[PBE+D3(BJ)] W3VS7Se in P3m1, -2% biaxial strain parallel to (0001): volume = 16.8 Å³ per atom
[PBE+D3(BJ)] Ta4RuS8 in P-3m1, +3% biaxial strain parallel to (0001): D(E) averaged from about 0.4 eV below to about 0.4 eV above EF = 0.477 states/eV per atom, energy difference ΔE with respect to the unstrained lattice = 25.94 meV atom⁻¹, mean in-plane normal stress in the tension-positive convention = 7.851 GPa
[DFT (PBEsol)] InGa4AlAs6 in R3, with the lattice vectors of InGa4AlP6: hole effective mass (harmonic mean over directions) = 0.186 m_e
[MACE-MPA-0 (machine-learned potential)] MgSnGe2O7 in C2 (remark: without LO-TO splitting): top zone-centre optical mode = 911 cm-1
[AM05] CuCo3 in R-3m: total magnetic moment per atom = 1.25 μB/atom
[DFT (PBEsol)] cubic antiperovskite Ca3PbO, P = 1 GPa: volume = 21.8 Å³ per atom; vs expt.: Ca3PbO (Pm-3m) at ambient pressure: volume = 22.77 Å³/atom (diffraction)
[HSE06@PBE] LiAgTaNbO6 in C2: calculated bandgap = 4.31 eV
[CHGNet 0.3.0 (machine-learned potential)] BaMnSb2 in I4/mmm, +2.4% biaxial strain parallel to (100): energy difference ΔE with respect to the unstrained lattice = 3.244 meV atom⁻¹, mean in-plane normal stress in the tension-positive convention = 0.621 GPa
[SCAN] RuNiSi4 in R-3m: D(E) averaged from about 0.2 eV below to about 0.2 eV above EF = 0.329 states/eV per atom
[DFT (PBE)] Hf2CSn MAX phase: heat of formation = -0.80 eV per atom
[SevenNet-0+D3(BJ) (machine-learned potential)] CdHg2Se3 in P3m1: minimum optical phonon frequency ω_min at the Γ point (imaginary modes negative) = 17.30 cm-1
[DFT (PBE)] ordered Si0.5Ge0.25Sn0.25 in Pmm2, +3% biaxial strain parallel to (001): minimum optical phonon frequency ω_min at the Γ point (imaginary modes negative) = 83.15 cm-1
[DFT (PBE)] lutetium niobate in P-4m2: hole effective mass (harmonic mean over directions) = 1.599 m_e
[PBE0@PBE] β-tetraphosphorus pentasulfide, +3.6% shear, axes [100] and [010]: calculated bandgap = 3.85 eV
[DFT (PBEsol)] Sc6InN7 in R-3m, +2% biaxial strain parallel to (0001), zero out-of-plane strain: mean nearest-neighbour distance = 2.272 Å, shortest In–neighbor distance in the first coordination shell = 2.328 Å, distance from indium to the furthest atom in its first coordination sphere = 2.328 Å
[MACE-MPA-0 (machine-learned potential)] SnGe2Te3 in C2/m: volume = 28.8 Å³ per atom
[GFN1-xTB (tight binding)] AgCuBr2 in R3m: volume = 27.7 Å³ per atom
[r²SCAN+rVV10] VWS2Se2 in P3m1, with the lattice vectors of TaWS2Se2: D(E) averaged from about 0.2 eV below to about 0.2 eV above EF = 0.138 states/eV per atom, spin polarization near the Fermi level = -30.57 %, maximum atom-resolved spin moment = 1.078 μB
[CHGNet 0.3.0 (machine-learned potential)] TiVSi4 in P2/c, ε_[100] = +1%, uniaxial: energy difference ΔE with respect to the unstrained lattice = 0.238 meV atom⁻¹, uniaxial tensile stress (negative in compression) = 0.589 GPa
[PBE+U] Ga2V2O7 in Fd-3m: heat of formation = -2.08 eV per atom
[MACE-MPA-0 (machine-learned potential)] Ce2BiAlO6 in P4/mmm: volume = 14.0 Å³ per atom
[PET-OMat-S (machine-learned potential)] Ta5WC2N4 in Cm: heat of formation = -0.82 eV per atom
[MACE-MPA-0 (machine-learned potential)] ordered GaP0.2Sb0.8 in Imm2: bulk modulus B0 = 52 GPa
[DFT (PBE)] lanthanum copper oxyselenide in P4/nmm, -1% biaxial strain parallel to (001): minimum optical phonon frequency ω_min at the Γ point (imaginary modes negative) = 59.88 cm-1, average high-frequency dielectric constant = 8.082, zero-frequency electronic refractive index (directional average) = 2.843
[DFT (PBE)] VCo4Ge2 in P42/mnm: heat of formation = -0.05 eV per atom
[DFT (PBE)] sodium indate in P4mm, with the lattice vectors of CuInO2: mean nearest-neighbour distance = 2.140 Å
[MACE-MPA-0 (machine-learned potential)] Ba2ZrSnS6 in P4/mmm: elastic stiffness coefficient c44 = 21.97 GPa
[PBE0] zinc-blende cadmium sulphide, +1% biaxial strain parallel to (001): calculated bandgap = 2.42 eV; vs expt.: unstrained CdS (sphalerite, F-43m): band gap = 2.4 eV
[DFT (PBEsol)] Ta2Nb4S15 in Cm: heat of formation = -0.74 eV per atom
[DFT (PBEsol)] tetragonal ZrOS in P4/nmm, -3.6% biaxial strain in the (110) plane, other dimensions held (remark: doubtful: the gap is so narrow that the bands may be inverted): CBM effective mass = 0.36 m_e
[revPBE] CaGaGeH in P3m1, -1% biaxial strain parallel to (0001) (remark: doubtful): CBM effective mass = 0.28 m_e
[DFT (r2SCAN)] Pt2Al3 in P-3m1, -2.4% biaxial strain parallel to (0001): volume = 15.5 Å³ per atom